Calculated properties

DFT (LDA) gives BiGeInTe4 in P2 an atomic volume of 31.6 Å³/atom.

r2SCAN+rVV10 gives NbO2 in R-3m an atomic volume of 11.5 Å³/atom. When NbO2 (I41/a) is measured, the volume is 11.72 Å³/atom (diffraction).

DFT-PBEsol predicts that SnSi2O6 in C2 has an atomic volume of 14.1 Å³/atom.

DFT-PBE predicts that Si2TaZr in Pmmm (at 16 GPa) has an atomic volume of 15.4 Å³/atom.

PET-OMat-S (machine-learned potential) gives C4NbTaVZr in R3m an atomic volume of 11.1 Å³/atom.

rev-vdW-DF2 predicts that Ge2Si in I-4m2 (-2% biaxial strain in the (110) plane) has an atomic volume of 22.1 Å³/atom.

MACE-MPA-0 (machine-learned potential) gives Nb2O8TaTi in Pm an atomic volume of 11.9 Å³/atom.

DFT (r2SCAN) gives GePt4Si3 in Cmc21 (+1% biaxial strain in the (001) plane) an atomic volume of 15.6 Å³/atom.

CHGNet 0.3.0 (machine-learned potential) predicts that Heusler Fe2SnTi (+1% biaxial strain in the (001) plane) has an atomic volume of 13.9 Å³/atom. In the lab, unstrained Fe2SnTi (Fm-3m) shows a volume of 13.96 Å³/atom (diffraction).

DFT-PBE gives Bi5Pd3Rh3Sb in Cm (+1.2% uniaxial strain along [010]) an atomic volume of 22.2 Å³/atom.

DFT-PBEsol predicts that Ag2CdSn in F-43m has an atomic volume of 19.8 Å³/atom.

DFT-PBEsol predicts that VMoC2 in P4/mmm has an atomic volume of 9.6 Å³/atom.

PET-OMAD-S (machine-learned potential) predicts that Bi3Sb2Te5 in R-3m (+2% uniaxial strain along [0001]) has an atomic volume of 31.2 Å³/atom.

SCAN predicts that CrHf3N7Nb3 in Cm (+1.5% biaxial strain in the (010) plane) has an atomic volume of 11.2 Å³/atom.

DFT-PBEsol gives CN2Ta2W in Pm (+2.4% uniaxial strain along [001]) an atomic volume of 11.3 Å³/atom.

DFT (r2SCAN) gives Mo2GeSi3 in Aem2 an atomic volume of 13.8 Å³/atom.

DFT-PBEsol gives Cd2Hg2O3Se in P4/mmm an atomic volume of 16.4 Å³/atom.

DFT-PBEsol gives GeNi4Si in P-6m2 an atomic volume of 11.0 Å³/atom.

DFT-PBE predicts that S2Sn in Fd-3m has an atomic volume of 24.5 Å³/atom.

DFT-PBEsol gives TaNbSe5 in I4mm an atomic volume of 38.9 Å³/atom.

PET-OMat-S (machine-learned potential) gives B1 OZn (+0.8% biaxial strain in the (001) plane) an atomic volume of 10.3 Å³/atom. In the lab, unstrained OZn (P63mc) shows a volume of 11.90 Å³/atom (293 K, diffraction).

PET-OMAD-S (machine-learned potential) gives CrLi6O8Si in Pm an atomic volume of 10.2 Å³/atom.

rev-vdW-DF2 gives O2PbSn in P4mm (+0.5% uniaxial strain along [110]) an atomic volume of 19.0 Å³/atom.

DFT-PBE predicts that Sc2AlGaO6 in Cm has an atomic volume of 11.3 Å³/atom.